Q: What does RPBE give for Cd3Ge (Fm-3m)?
A: The cell volume per atom is 24 Å^3/atom.

Q: What does GGA-PBE give for NbTa2O6 (P-3m1) (-2.4% biaxial strain in the (0001) plane)?
A: The cell volume per atom is 10 Å^3/atom.

Task: estimate the MACE-MPA-0 (machine-learned potential) result for La2YAl3O9 (P4/mmm, no. 123) (-0.75% biaxial strain in the (001) plane).
Answer: cell volume per atom 11 Å^3/atom

Task: estimate the r²SCAN result for Y3Sc2GaN6 (P3m1, no. 156).
Answer: cell volume per atom 13 Å^3/atom

Task: estimate the r²SCAN result for MgSnCd2O4 (C2/m, no. 12) (at 12 GPa).
Answer: cell volume per atom 12 Å^3/atom

Task: estimate the vdW-DF2 result for zinc-blende AlP (F-43m) (+1% biaxial strain in the (111) plane).
Answer: cell volume per atom 22 Å^3/atom

Q: What does revPBE give for TaAl (P4/mmm, no. 123) (+2% uniaxial strain along [001])?
A: The cell volume per atom is 17 Å^3/atom.

Q: What does GGA-PBEsol give for In2GaAlP4 (P-4m2) (+0.5% biaxial strain in the (001) plane)?
A: The cell volume per atom is 23 Å^3/atom.

Q: What does DFT-LDA give for Ge7Si (C2/m, no. 12) (-0.5% biaxial strain in the (001) plane)?
A: The cell volume per atom is 21 Å^3/atom.

Task: estimate the SevenNet-l3i5 (machine-learned potential) result for SnSi4C5 (R3m, no. 160) (+0.5% biaxial strain in the (0001) plane).
Answer: cell volume per atom 12 Å^3/atom

Task: estimate the GGA-PBEsol result for TiWGe (P-62m) (-1% biaxial strain in the (11-20) plane).
Answer: cell volume per atom 15 Å^3/atom

Q: What does MEAM (force field) give for L10 FePt (P4/mmm) (-0.8% biaxial strain in the (001) plane)?
A: The cell volume per atom is 13 Å^3/atom.
In the lab, unstrained FePt (P4/mmm) shows a volume of 13.70 Å³/atom (diffraction).